First-principles data

According to r2SCAN+D3(BJ), HfSn2S5Se [No. 156] has a cell parameter a of 3.678 angstrom and a cell length c of 17.96 angstrom. At the PBE+D3(BJ) level, BiSbTe3 [No. 160] shows a cell parameter a of 4.328 angstrom, a cell length c of 30.08 angstrom, a mass per unit volume of 7.285 g/cc, a mean nearest-neighbour distance of 3.063 angstrom and a mean interlayer spacing ⟨d⟩ of 10.03 angstrom. According to DFT (PBEsol), 4H-zinc monosulfide [No. 186] has an average volume per atom of 19.2 Å^3/atom. In experiments on it, the volume is 19.81 Å³/atom (4-layer polytype, diffraction). At the DFT (PBE) level, a neutral Sc monovacancy in ScAlN2 [No. 31] (supercell of 32 atoms) shows a total magnetization of the cell of 2.991 Bohr magnetons and a maximum local spin moment of 0.519 Bohr magnetons. At the PBE+D3(BJ) level, a two-dimensional (2D) nanosheet of Sn2PtSSe5 [No. 8] (layer number N = 1) shows a cleavage energy of 0.37 J/m2. At the DFT (PBE) level, La incorporated on the Ba sublattice in BaSrIn2O5 [No. 9] (1 out of 4) shows a calculated largest E_g near the Fermi energy of 1.051 eV and a calculated E_gap (HOMO-LUMO) of 0.000 eV. According to Stillinger-Weber (force field), a two-dimensional (2D) nanosheet of MoTeSe (remark: doubtful: the cell and its end members may not have kept one structure) has an enthalpy of mixing from the two-dimensional end members MoTe2 and MoSe2 of the same structure type of 22.74 meV atom⁻¹. According to DFT (r2SCAN), Sb incorporated on the P sublattice (3-fold site) in MoNiP [No. 189] (1 out of 9) has a DOS within ~0.4 eV of E_F of 0.671 states/eV per atom.